DFT results

## Ta2Co2GaSb (101) in P-4m2, spin-paired calculation
r²SCAN+rVV10 results
remark: may be polar
specific surface energy: 2.47 J/m²

## NaTh2N3 in P63/mmc
r2SCAN results
magnetization M: 0.00 μB/atom

## Pd7Bi8 (10-10) in P-3m1
r²SCAN+rVV10 results
specific surface energy: 0.93 J/m²

## Sc7In3S12 in P21/m
r²SCAN+rVV10 results
elongation of the equilibrium crystal habit: 1.03
equilibrium crystal shape (ECS) flatness: 2.93
fractional area of the dominant set of symmetry-equivalent faces on the Wulff polyhedron: 57 %
weighted surface energy γ̄ (Wulff shape): 0.41 J/m²
formation energy at a particle size of 5 nm: -1.742 eV atom⁻¹
sphericity Ψ of the equilibrium particle shape: 0.73

## YCo4Al in Cccm
r2SCAN results
maximum local magnetic moment: 1.89 Bohr magnetons
μ_0M: 0.84 T
magnitude of the spin polarisation P at the Fermi energy: 29 %
energy change from FM to the most stable non-FM ordering: 77.8 meV per magnetic atom
measured: YCo4Al (alloy, P6/mmm): ordered moment 1.5 μB (for Co, 2 K, powder neutron diffraction); YCo4Al (alloy, P6/mmm): saturation moment per atom 0.7 μB (4 K, magnetisation to 9 T)

## SrAgCuGeS4 in I-4
r²SCAN+rVV10 results
bulk modulus: 60 GPa

## Nb2C (niobium hemicarbide) in P-3m1
r²SCAN+rVV10 results
volume per atom: 14.0 Å^3/atom

## BaHfSe3 in Pnma
HSE06 results
theoretical min. direct gap: 1.07 eV
theoretical E_gap with SO coupling: 0.99 eV

## CsYTe2 in R-3m
r²SCAN+rVV10 results
magnetization M: 0.00 μB/atom

## Re2Al2GeSi in Amm2
r2SCAN results
magnetization M: 0.00 μB/atom

## Pt7Ge in I-42m
r2SCAN results
ΔE_f: -0.12 eV atom⁻¹

## Sc2Hf5Nb3C10 in R-3m
r2SCAN results
ΔE_f: -0.91 eV atom⁻¹

## Si4TeSe7 in P2, Al on Si's site
the study of a defect (r²SCAN, against HSE06's band edges, with one trapped carrier's self-interaction removed) results
ΔH_f of the defect at E_F = E_VBM + E_g/2 in its most favorable growth limit: 0.07 eV

## TiVO4 (011) in P21/m
r²SCAN+rVV10 results
ionization energy: 5.51 eV

## Cd7(SH)S6Cl (001) in P21/m
r²SCAN+rVV10 results
ionisation potential from a semi-local functional: 6.09 eV
electron affinity at the semilocal level: 4.31 eV

## Ga2AlN3 (101) in P-4m2
r2SCAN results
remark: may be polar
specific surface energy: 2.46 J/m²

## CdO in Fm-3m
r2SCAN results
volume per atom: 13.0 Å^3/atom
measured: volume 12.95 Å³/atom (diffraction)

## La2AgAlB9 in I4/mmm
r2SCAN results
bulk modulus: 141 GPa

## AlTaN2 in P63/mmc
HSE06 results
magnetization M: 0.00 μB/atom

## TiNbCuZnGa4 in P4/mmm
r2SCAN results
density ρ: 7.72 g cm⁻³
energy above the convex hull of competing phases: 8 meV per atom
cohesive energy (E_coh): 3.84 eV atom⁻¹
electronic density of states at the Fermi level N(E_F): 0.22 per eV per atom

## MoReB2 in I41md, interstitial H
r2SCAN results
H–host binding energy for a single guest atom: -1.46 eV
volume change on inserting one H atom: 3.9 Å3
Δμ_tot of the cell upon incorporation of a single H atom: 0.00 Bohr magnetons

## Ca6Cd2As2S5 in R-3m
r2SCAN results
magnetization M: 0.00 μB/atom

## Sr2RuH6 in Fm-3m
HSE06 results
theoretical electronic band gap: 3.64 eV

## monoclinic thallium gallium selenide in C2/c
r²SCAN+rVV10 results
bulk modulus: 33 GPa